Calculated properties

Calculations on Ru2Sr4TeO12 [C2/m] with r2SCAN yield a largest local moment of 1.31 Bohr magnetons, a μ_0M_s of 0.00 T and a ferromagnetic stabilization energy relative to the lowest competing magnetic order of -51 meV per magnetic atom.

Calculations on CrLu3Pr3SbTe [P-6] with r2SCAN (remark: 4f moments left out) yield a largest local moment of 3.47 Bohr magnetons, a μ_0M_s of 0.00 T, a magnitude of the spin polarization at the Fermi level of 0.00 % and a ferromagnetic stabilization energy relative to the lowest competing magnetic order of -23 meV per magnetic atom.

With r2SCAN, we obtain for MnGa3As4 [I-42m] a K0 of 67 GPa.

With r²SCAN+rVV10, we obtain for Sn2In2BaAs2 [R-3m] a mean atomic volume of 31.3 Å³ per atom.

Calculations on TaNbAsP [Pmn21] with a learned potential, on a structure that the potential relaxed and DFT didn't yield an equilibrium volume V0 from ML force field relaxation only (no DFT relaxation) of 16.78 Å³ per atom, a MLIP formation energy (MLIP-relaxed structure, no DFT relaxation) of -0.801 eV per atom and a machine-learned force field energy above the hull of competing phases (MLFF-optimised geometry, not optimised by DFT) of 122 meV atom⁻¹.

Calculations on Mg2Pd3Ti2O12 [P-1] with r²SCAN+U, quasi-harmonic to first order yield an orientation-averaged CLTE at 300 K calculated with r²SCAN+U of 7.9 ppm/K, a linear expansion coefficient α averaged over 300–1000 K using r2SCAN with a Hubbard U correction of 9.7 ppm/K, a mode-averaged Gruneisen parameter ⟨γ⟩ at T = 300 K calculated with r²SCAN+U of 0.85, a thermal pressure coefficient (∂P/∂T)_V at 300 K (r2SCAN+U) of 2.29 MPa/K, a r2SCAN+U a-axis linear CTE at 300 K of 4.8 ppm/K and a b-axis thermal expansion coefficient at 300 K (r2SCAN+U) of 4.4 ppm/K.

With r2SCAN, we obtain for CrFeAs2 [Pnnm] (remark: the magnetic order is undecided) a largest local moment of 2.82 Bohr magnetons, a μ_0M_s of 1.01 T, a magnitude of the spin polarization at the Fermi level of 54 % and a ferromagnetic stabilization energy relative to the lowest competing magnetic order of 4 meV per magnetic atom.

With HSE06+D3, we obtain for CmPS3 [P21/m] a ΔHf of -1.21 eV per atom.

With PBEsol+DMFT at 600 K with a fixed double counting, we obtain for TiMnGe [P-62m] (double counting: fixed, kelvin: 600) a magnetic-ion share of the DMFT DOS at the gap edge where that share is smaller (0 if gapless or if a wide band sets the gap) of 0.00 %.

With r²SCAN+U, we obtain for HfV4O6 [C2/m] an elastic shear modulus of 91 GPa and an E-modulus of 227 GPa.

With r2SCAN, we obtain for gamma-B a ΔHf of 0.03 eV per atom. In the lab, B (amorphous) shows a formation enthalpy of 0.041 eV/atom (298.15 K).

With r2SCAN, we obtain for Ni4LaCa7Li4N8 [P-4] a ΔHf of -0.78 eV per atom.

With r2SCAN, we obtain for Al2Mn5Si3 [Pmmm] a D_calc of 5.41 g/cc, an energy of cohesion of 4.01 eV per atom and a D(EF) of 0.343 per eV per atom.

Calculations on Ti3Fe3CsF22 [P1] with r²SCAN+U (remark: the magnetic order is undecided) yield a largest local moment of 4.07 Bohr magnetons, a μ_0M_s of 0.12 T and a ferromagnetic stabilization energy relative to the lowest competing magnetic order of -48 meV per magnetic atom.

Calculations on Al8Pd2NiCoFe4 [P3m1] with r²SCAN+rVV10 (remark: the magnetic order is undecided) yield a net spin moment of 0.63 μB per atom.

Calculations on SnCuO3 [P6_3/mmc] with r²SCAN+U (remark: the magnetic order is undecided) yield a largest local moment of 0.72 Bohr magnetons, a μ_0M_s of 0.22 T, a magnitude of the spin polarization at the Fermi level of 72 % and a ferromagnetic stabilization energy relative to the lowest competing magnetic order of 0.5 meV per magnetic atom.

With PBEsol, we obtain for HgAu3V10Nb2 [Pmmm] a D_calc of 10.50 g/cc, a formation energy with respect to competing phases of 100 meV atom⁻¹ and a D(EF) of 1.77 per eV per atom.

Calculations on AuTiP [Pm] (NM calculation) with r²SCAN+rVV10 yield a ΔHf of -0.80 eV per atom.

Calculations on Ni3BeO4 [R3m] with HSE06 yield a largest local moment of 1.67 Bohr magnetons, a μ_0M_s of 0.00 T and a ferromagnetic stabilization energy relative to the lowest competing magnetic order of -61 meV per magnetic atom.

With r2SCAN, we obtain for VNiC [Pmma] a mean atomic volume of 9.5 Å³ per atom.

With r²SCAN+rVV10, we obtain for CuY3As2O2 [Pnma] a mean atomic volume of 18.2 Å³ per atom.

With r2SCAN, we obtain for Mg3IrO6 [P21/c] an elastic shear modulus of 82 GPa and an E-modulus of 209 GPa.

Calculations on epsilon-Ni3N with r2SCAN yield a mean atomic volume of 9.6 Å³ per atom.

Calculations on Be3WN4 [Pmn21] with r2SCAN yield a ΔHf of -0.98 eV per atom.

With r2SCAN, we obtain for AlGa3O3 [P2_1/c] a ΔHf of -1.87 eV per atom.

Calculations on PtCaOF2 [Pmn2_1] with r2SCAN yield a ΔHf of -2.66 eV per atom.

Calculations on rock-salt YSb [Fm-3m] with r²SCAN+rVV10 yield a mean atomic volume of 29.6 Å³ per atom. As measured, YSb (Fm-3m) has a volume of 29.28 Å³/atom (diffraction).

With r²SCAN+U, we obtain for Ni4RhTaO8 [Immm] a K0 of 136 GPa.

With r2SCAN, we obtain for TiF2 [P42/mnm] a net spin moment of 0.00 μB per atom.

Calculations on Li2Pd5Te [I4/mmm] with r²SCAN+DMFT at 600 K with a fixed double counting, paramagnetic yield a band gap of the paramagnetic state from DMFT of 0.0 eV.

With r²SCAN+U+rVV10, we obtain for hexagonal CoO a D_calc of 5.26 g/cc. In the lab, CoO (Fm-3m) shows a density of 6.46 g/cm³.

With r²SCAN+rVV10, we obtain for ZrMg2Se4 [Cmmm] a net spin moment of 0.00 μB per atom.